Q: What does PBE0 give for cristobalite-type boron orthophosphate?
A: The electronic contribution to the dielectric constant is 2.45.
In experiments on it, the electronic permittivity is 2.7 (tetragonal I-4, single crystal, in the basal plane, 300 K, FTIR reflectivity).

Q: What does PBE0 give for GaP (gallium(III) phosphide)?
A: The electronic contribution to the dielectric constant is 8.77.
When it is measured, the electronic permittivity is 9.11.

Q: What does r²SCAN with independent particles and r²SCAN's gap give for chalcopyrite AgGaS2 (I-42d) (on the r2SCAN structure)?
A: The electronic contribution to the dielectric constant is 6.49.
Measurements on it find an electronic permittivity of 5.7 (optical reflectivity).

Task: estimate the HSE06+D3 result for In2Te3 (diindium tritelluride) (Imm2).
Answer: electronic contribution to the dielectric constant 9.22

Task: estimate the r²SCAN+rVV10 with independent particles and r²SCAN+rVV10's gap result for 1T-zirconium(IV) sulfide (geometry: r2SCAN-rVV10).
Answer: electronic contribution to the dielectric constant 9.11
In the lab, it shows an electronic permittivity of 9.23 (CdI2 type, in the basal plane, 298 K, infrared reflectance).

Q: What does DFT (PBEsol) give for sellaite (magnesium difluoride)?
A: The electronic contribution to the dielectric constant is 2.04.
As measured, it has an electronic permittivity of 1.9 (rutile).

Q: What does DFT (LDA) give for alpha-nitrate of potash?
A: The electronic contribution to the dielectric constant is 2.28.

Q: What does hybrid DFT (HSE06) give for cadmium selenochromite spinel (geometry: r2SCAN-rVV10) (remark: on the structure from r²SCAN+rVV10)?
A: The electronic contribution to the dielectric constant is 8.75.
In experiments on CdCr2Se4 (Fd-3m), the electronic permittivity is 9 (spinel, 79 K).

Task: estimate the DFT (PBEsol) result for BaSm2Ti4O12 (Pm).
Answer: electronic contribution to the dielectric constant 6.11

Q: What does DFT (r2SCAN) give for delafossite copper(I) aluminate (R-3m)?
A: The electronic contribution to the dielectric constant is 5.25.
In the lab, it shows an electronic permittivity of 5.1 (single crystal, in the basal plane, fit to refractive-index dispersion from interference fringes).

Q: What does PBE0 give for Ca3Al2Si3O12 garnet?
A: The electronic contribution to the dielectric constant is 2.97.

Task: estimate the revPBE result for TbMnO3 (Pnma).
Answer: electronic contribution to the dielectric constant 7.25
Experiment gives it an electronic permittivity of 5.73 (orthorhombic distorted perovskite, single crystal, along c, infrared reflectivity).

Q: What does DFT (r2SCAN) give for Bi2O2Se (bismuth oxyselenide) (I4/mmm)?
A: The electronic contribution to the dielectric constant is 10.9.
Experimentally, it has an electronic permittivity of 13.3 (single crystal, in the basal plane, infrared reflectivity fit).

Q: What does DFT (r2SCAN) give for fluorite-type lead difluoride?
A: The electronic contribution to the dielectric constant is 3.18.
When it is measured, the electronic permittivity is 2.9 (fluorite, approximate value).

Task: estimate the PBE0 result for BaTi4O9 (BT4) (Pmmn).
Answer: electronic contribution to the dielectric constant 4.70

Q: What does PBEsol+U give for spinel cadmium dichromium tetraoxide (Fd-3m) (remark: on the crystal relaxed again in that)?
A: The electronic contribution to the dielectric constant is 5.37.
Experiment gives it an electronic permittivity of 4.6 (cubic spinel, single crystal, infrared reflectivity fit).